Computed values

1. Ni₂W(CN)₈ in I4/mcm: DFT-r2SCAN stiffness coefficient c11 35.9 GPa, stiffness coefficient c12 32.8 GPa, stiffness coefficient c13 35.5 GPa, stiffness coefficient c33 70.8 GPa, stiffness coefficient c44 48.2 GPa, stiffness coefficient c66 40.0 GPa
2. RbPbInCl₄ in I4mm: r2SCAN shifted to the HSE06 gap+SOC calculated excess of the optical onset over the energy gap 0.00 eV, direct-transition absorption onset at α = 10 × 10⁴ cm⁻¹ 3.71 eV, absorption coefficient at 589 nm from direct transitions 0.00 per μm, η_max of an ideal 0.5 μm thick solar cell (direct transitions only) 12.8 %
3. ZrSi2 in Pnma: DFT-r2SCAN Zr-4d N(E_F) per eV per Zr atom 0.17, Si-3p N(E_F) per eV per Si atom 0.090
4. ZrNiZn in P6̄2m: DFT-r2SCAN L* 81, CIE 1976 a* coordinate -1, color parameter b* 1, C*_ab 1
5. CoTi₄(PO₄)₆ in R3̄: r2SCAN+U effective mass of electrons in the (001) plane 24 m0, conduction-band effective mass along c 29 m0
6. Na₂SrPuF₈ in I4̄m2: DFT-r2SCAN energy above the hull (EAH) 1 meV per atom, E_coh 4.91 eV atom⁻¹, ρ 5.14 g/cm3, formation energy per atom including spin-orbit coupling -3.737 eV atom⁻¹
7. Na₃Bi₂InS₆ in C2/m: DFT-r2SCAN conduction-band density-of-states effective mass 0.95 m0, effective conduction band density of states (300 K) 2.3e+19 cm^-3, ΔE to next CB 0.72 eV, effective mass (holes) 0.87 m0, hole density-of-states effective mass 1.6 m0, valence-band effective DOS at 300 K 5.1e+19 cm^-3
8. ZrO₂ in Pnma: DFT-r2SCAN cell volume per atom 11.4 Å³/atom; vs experimental value: ZrO2 (P21/c): volume 11.73 Å³/atom (298 K, diffraction)
9. SrCa₄Al₅Sn in P6̄m2: DFT-r2SCAN mean Bader basin volume V_Bader of Sr 20.9 Å3, mean Bader basin volume V_Bader of Ca 16.6 Å3, mean Bader basin volume V_Bader of Al 28.2 Å3, mean Bader basin volume V_Bader of Sn 59.2 Å3
10. ScSe₂ in C2/m: DFT-HSE06 calculated min. direct gap 1.69 eV, bandgap calculated with spin–orbit coupling (SOC) 0.88 eV
11. Ba₂ZnGaN in P2₁/m: r2SCAN+rVV10 bulk modulus B_0 38 GPa
12. CoNi₅Cu₂ in I4/mmm: DFT-r2SCAN largest sphere-integrated spin magnetic moment 2.12 μ_B
13. YMg₄Pd in Pmma: DFT-r2SCAN interstitial electron count per f.u. 0.23
14. TiSiS in P4/nmm: DFT-r2SCAN principal EFG component V_zz at the S site -1.68 ×10²¹ V/m², sulfur electric field gradient (EFG) asymmetry parameter 0.00, S quadrupolar coupling constant C_Q (absolute value) 2.82 MHz, highest S NQR frequency 1.41 MHz
15. VWAl in P3m1: DFT-r2SCAN DOS(E_F) (with SOC) 0.31 per eV per atom, cohesive energy E_c including the spin-orbit interaction 5.44 eV atom⁻¹
16. Rb₂ZnPH in P2₁/m: r2SCAN+SOC magnitude of the valence-band spin splitting 0.00 meV, valence-band linear Rashba/Dresselhaus spin-splitting coefficient 0.00 eV Å, magnitude of the conduction-band spin splitting 0.00 meV, conduction-band spin-splitting coefficient α 0.00 eV Å
17. RaHf(AsO₄)₂ in C2/m: DFT-r2SCAN b-axis hole effective mass 2.1 m0, m_h* at 12° from [101̄] 2.7 m0, m_h* at 9° from [101] 23 m0
18. NiCu₂Al₃ in P4/mmm: DFT-r2SCAN mean atoms-in-molecules (AIM) charge on Ni -2.00 e, mean atoms-in-molecules (AIM) charge on Cu -1.47 e, mean atoms-in-molecules (AIM) charge on Al 1.64 e
19. MnCl2·4H2O in P21/c: r2SCAN+SOC MAE/V 0.040 MJ/m³, magnetic anisotropy energy (MAE) 0.038 meV per magnetic atom
20. HfTi₂C₃ in Immm: DFT-r2SCAN mean Bader basin volume V_Bader of Hf 10.6 Å3, mean Bader basin volume V_Bader of Ti 8.1 Å3, mean Bader basin volume V_Bader of C 13.0 Å3
21. TiVAl2 in I4/mmm: DFT-r2SCAN Al–Al nearest-neighbor distance 2.77 Å, d_NN(Ti–V) 2.77 Å
22. Y6Bi2Sb3Te in C2/m: r2SCAN+rVV10 bare Drude plasma energy 3.05 eV, lowest unscreened intraband plasma energy over electric-field directions 2.95 eV, lowest bulk plasmon energy 0.75 eV, above-plasmon transparency window width 0.02 eV, solar-weighted absorptance of an optically thick sample 62 %, daylight transmittance of a 10 nm film 35 %
23. Ti₆NiSb₂ in P6̄2m: DFT-r2SCAN worst-axis resistivity scaling figure of merit ρ_0 × λ 103 ×10⁻¹⁶ Ω m²
24. NdRhGe₂ in Cmcm: DFT-r2SCAN width of the photon-energy range with hyperbolic dispersion 0.00 eV, mean interband ε″ (800–2500 nm) 22
25. C₇H₁₄MnO₁₂ in P1̄: r2SCAN+U+rVV10 cell volume per atom 8.8 Å³/atom
26. K₂Hf(OH)₆ in R3̄: r2SCAN+rVV10 effective mass of electrons in the (001) plane 0.49 m0, conduction-band effective mass along c 0.47 m0
27. Li₂AlF₅ in Cmcm: DFT-r2SCAN energy separation between the two highest valence bands 0.00 eV
28. ScMn₂Ge₂ in I4/mmm: DFT-r2SCAN L* 75, CIE 1976 a* coordinate -2, color parameter b* 1, C*_ab 2
29. C₁₀H₄F₂ in P2₁/c: r2SCAN+rVV10 shifted to the HSE06 gap direct-transition absorption onset at α = 1 × 10⁴ cm⁻¹ 3.68 eV, calculated excess of the optical onset over the energy gap 0.00 eV, direct-transition absorption onset at α = 10 × 10⁴ cm⁻¹ 3.75 eV, absorption coefficient at 589 nm from direct transitions 0.00 per μm, η_max of an ideal 0.5 μm thick solar cell (direct transitions only) 0.6 %
30. CrNi₅Cu₂ in I4/mmm: DFT-r2SCAN bulk modulus B_0 194 GPa
31. PbPuCl₆ in R3̄: r2SCAN+rVV10 shifted to the HSE06 gap long-wavelength refractive index 1.97, electronic part of the relative permittivity (ε_el) 3.90, index of refraction n for 589 nm light 2.08, Δn (long-wavelength limit) 0.047, double refraction for 589 nm light 0.062, direct-transition absorption onset at α = 1 × 10⁴ cm⁻¹ 2.32 eV
32. BaZn₄Ga₂ in Cmmm: DFT-r2SCAN interband imaginary permittivity ε″ at 0.5 eV 39, interband imaginary permittivity ε″ at 0.75 eV 38, interband imaginary permittivity ε″ at 1 eV 33, interband imaginary permittivity ε″ at 1.25 eV 25, interband imaginary permittivity ε″ at 1.5 eV 25, interband imaginary permittivity ε″ at 2 eV 32